Calculated properties

Q: What does an estimate of Ce³⁺'s light (r²SCAN+U ΔSCF and a learned potential's force constants) give for orthorhombic rubidium gadolinium scandium oxide Rb$_5$Gd$_2$Sc$_3$O$_{10}$ in Cmcm, No. 63?
A: The predicted Stokes shift ΔS of the Ce³⁺ activator is 0.31 eV and the estimated bandwidth of each component of the Ce³⁺ emission doublet at 300 K is 244 meV.

Task: estimate the an estimate of Ce³⁺'s light (PBEsol ΔSCF and a learned potential's force constants) result for tetragonal La$_5$LuSi$_{12}$N$_{22}$ in P4nc, No. 104.
Answer: predicted Stokes shift ΔS of the Ce³⁺ activator 0.34 eV and estimated bandwidth of each component of the Ce³⁺ emission doublet at 300 K 250 meV